Simulation summary

B3 aluminum monophosphide by PBE0 → computed bandgap energy 3.08 eV; vs measured: band gap = 2.43 eV (zincblende, 300 K, indirect)
LiGaSi (F-43m), on the lattice of LiAlSi by DFT-LDA (remark: doubtful: the gap is so narrow that the bands may be crossed or inverted) → computed minimum direct band gap 1.121 eV
cubic perovskite potassium trifluoromagnesate by PET-OMAD-S (machine-learned potential) → aggregate compressional wave velocity V_P 6.512 km/s, transverse elastic wave velocity in the polycrystal 3.824 km/s, Debye temperature from elastic constants 540.6 K; vs measured: longitudinal speed of sound = 6.683 km/s (cubic perovskite, 298 K, Hill average of single-crystal elastic constants, ultrasonic pulse), transverse speed of sound = 3.934 km/s (cubic perovskite, 293 K, Hill average of single-crystal elastic constants, ultrasonic pulse), Debye temperature = 557 K (cubic perovskite, 298 K, from elastic constants, from room-temperature elastic constants, Hill average, ultrasonic pulse)
lunar caustic (R-3c), using the NaNO3 cell parameters by PBE+D3 → computed minimum direct band gap 1.714 eV
fluorite-type plumbous fluoride by PET-OMAD-S (machine-learned potential) → aggregate compressional wave velocity V_P 3.425 km/s, transverse elastic wave velocity in the polycrystal 1.551 km/s, Debye temperature from elastic constants 202.1 K; vs measured: longitudinal speed of sound = 3.431 km/s (fluorite, 300 K, Hill average of single-crystal elastic constants, ultrasonic pulse), transverse speed of sound = 1.717 km/s (fluorite, 300 K, Hill average of single-crystal elastic constants, ultrasonic pulse), Debye temperature = 221.2 K (fluorite, 300 K, from elastic constants, from room-temperature elastic constants, Hill average, ultrasonic pulse)
RuTi (Pm-3m), on the lattice of RuAl by r2SCAN meta-GGA → Debye temperature from elastic constants 558.6 K
ordered Sc0.5In0.5N (P4/mmm) by MS2 → effective mass of electrons 0.11 m0
C (Fd-3m), at 15 GPa by GW (G₀W₀@PBE) → computed bandgap energy 5.63 eV; vs measured: C (diamond, Fd-3m) at ambient pressure: band gap = 5.5 eV (bulk)
AlB2-type YB2 (P6/mmm), -3.6% biaxial strain in the (0001) plane by DFT (PBEsol) → phonon-induced electrical resistivity parallel to the basal plane at 300 K 11.12 μΩ-cm, phonon resistivity ρ_ph parallel to c at T = 300 K 16.04 μΩ-cm, electron-phonon coupling constant λ 0.441, conduction-electron mean free path at 300 K 9.291 nm; vs measured: unstrained YB2 (P6/mmm): resistivity = 39 μΩ cm (single crystal, in the basal plane, 293 K), resistivity = 39 μΩ cm (300 K)
hcp elemental cadmium (P63/mmc), -1.5% equibiaxial strain in (10-10) by DFT (PBE) → mean Fermi velocity ⟨v_F⟩ 12.38 10⁵ m/s, ħω_p (directional average) 8.182 eV, ρ_0λ averaged over transport directions 11.04 10⁻¹⁶ Ω m², average in-plane stress (tensile positive) -1.765 GPa
AlB2-type zirconium boride (P6/mmm) by PET-OMat-S (machine-learned potential) → volume per atom 10.3 Å^3/atom; vs measured: volume = 10.18 Å³/atom (diffraction)
2H delafossite YCuO2 by DFT-LDA → incompressibility 139 GPa
fcc Ir (Fm-3m), +3.6% shear strain between [001] and [110] by DFT (PBEsol) → electronic DOS in a window of about ±0.2 eV centered on the Fermi energy 0.901 states/eV per atom, mean Fermi velocity ⟨v_F⟩ 7.909 10⁵ m/s, ħω_p (directional average) 10.77 eV, ρ_0λ averaged over transport directions 3.655 10⁻¹⁶ Ω m², strain energy per atom 16.60 meV/atom, shearing stress 10.55 GPa; vs measured: Ir (Fm-3m): product of resistivity and mean free path = 3.8 10⁻¹⁶ Ω m² (film, 295 K, by Fuchs' model, Fuchs-Sondheimer fit of resistivity against thickness)
L12 TiRh3, using the HfRh3 cell parameters by SCAN → electronic DOS in a window of about ±0.2 eV centered on the Fermi energy 0.940 states/eV per atom, mean Fermi velocity ⟨v_F⟩ 3.918 10⁵ m/s
ordered Sc0.5Ga0.5N (R3m), using the ScInN2 cell parameters by DFT (PBEsol) → m_h* (harmonic average over directions) 0.794 m0
Sn3PbTe4 (Pm-3m) by DFT (PBEsol) → incompressibility 47 GPa
half-Heusler TiNiGe (F-43m), at 6 GPa by AM05 → volume per atom 14.0 Å^3/atom
HfTaCu2 (P-6m2) by r2SCAN meta-GGA → formation energy 0.31 eV atom⁻¹
PdSiGe (I-4m2) by DFT (PBEsol) → electronic DOS in a window of about ±0.2 eV centered on the Fermi energy 0.520 states/eV per atom, mean Fermi velocity ⟨v_F⟩ 7.407 10⁵ m/s, arithmetic mean of the Voigt and Reuss shear moduli 10.38 GPa, E_VRH 30.21 GPa, C11 136.1 GPa, C12 126.8 GPa
calcium carbodiimide (R-3m), +1.5% equibiaxial strain in (0001) by DFT (PBEsol) → unit cell dimension a 3.711 angstrom, c lattice constant 14.65 angstrom, density ρ 2.283 g/cc, average nearest-neighbor distance ⟨d_NN⟩ 1.541 angstrom, smallest first-neighbour distance of carbon 1.235 angstrom, longest C bond length in the first coordination shell 1.235 angstrom; vs measured: unstrained CaCN2 (R-3m): a = 3.701, c = 14.714 Å (diffraction), density = 2.29 g/cm³ (given as specific gravity)
HfZrCO (P3m1), using the HfZrCN cell parameters by DFT (PBE) → electronic DOS in a window of about ±0.2 eV centered on the Fermi energy 0.240 states/eV per atom, mean Fermi velocity ⟨v_F⟩ 4.041 10⁵ m/s
Ta2RuCu (P4mm) by PET-OMAD-S (machine-learned potential) → wavenumber of the lowest-lying optical phonon at the Brillouin zone centre (negative if imaginary) 128.1 cm⁻¹
ScAgSe2 (P-3m1), +0.75% equibiaxial strain in (0001) by AM05 → m_h* (harmonic average over directions) 0.242 m0, strain energy per atom 0.866 meV/atom, average in-plane stress (tensile positive) 0.855 GPa
W2CSi (Pmm2) by SCAN → formation energy 0.21 eV atom⁻¹